DFT results

Ti5SnS4 [P-6m2] / DFT (PBE) / E_f -1.24 eV atom⁻¹
MgPo [P6_3mc, No. 186] / HSEsol / computed minimum direct band gap 1.82 eV / crystallographic density D_x 5.37 g/cm3 / energy relative to competing phases -349 meV per atom [measured: MgPo (NiAs type, P63/mmc): density = 6.7 g/cm³ (calculated from lattice parameters)]
Th2RhAgPb2 [P63mc] / r2SCAN meta-GGA / computed band gap E_g 0.07 eV
La2AgRbSe4 [R3m, No. 160] / r2SCAN+rVV10 / net spin moment 0.00 μ_B/atom
Ta2Y3N6 [I4/mmm, No. 139] / r2SCAN meta-GGA / net spin moment 0.00 μ_B/atom
HgTl2S [R-3m], no spin / r2SCAN+rVV10 / shear modulus μ 8 GPa / E 20 GPa
TiKCl3 [Pnma, No. 62] / HSE06 hybrid DFT / average altermagnetic splitting ⟨ΔE⟩ from HSE06 0.001 eV
NaCl-type KI / DFT (PBE) / computed band gap E_g 3.86 eV [measured: optical gap = 5.8 eV (lowest absorption peak)]